DFT results

compound	symmetry	system	observed	theory	remark	result
Ta5NbN6	Pmm2	neutral N vacancy (V(N)) (site 3 of 4), pure-element reservoirs, 24-atom supercell	-	PET-OMat-S (machine-learned potential)	-	formation energy 3.7 eV
Li2FeCoO4	C2/m	(010) surface, 5.6 Å film	-	PBE+U	doubtful	electron affinity 4.5 eV
rhombohedral GeTe	-	(0001) biaxial strain, ε∥ = +1%	unstrained GeTe (R3m): a = 4.162, c = 10.672 Å (polycrystal, 295 K, XRD)	DFT (PBEsol)	-	lattice constant a 4.197 Å; lattice constant c 10.35 Å
In3AlGa2P3As3	Cm	(010) face, t_film = 12.2 Å	-	PET-OMAD-S (machine-learned potential)	-	surface energy 0.5 J/m2
InBr3	C2/m	sheet, 2 layers	-	PBE+D3(BJ)	-	ionization potential 7.2 eV
t-Te	-	(0001) face, t_film = 10.0 Å	Te (P3121): work function = 4.7 eV (contact potential)	BLYP	-	work function 4.2 eV
MnSiSb2	P3m1	-	-	vdW-DF2	-	density of states within about 0.2 eV of the Fermi level 0.480 states/eV per atom; mean Fermi velocity 4.147 10⁵ m/s; spin polarisation near the Fermi level -39.24 %; largest spin moment on one atom 3.374 μB
BaHfO2	R3m	(11-20) face, t_film = 7.4 Å	-	DFT (PBEsol)	doubtful: it includes the strain energy of another functional's geometry	surface energy 0.2 J/m2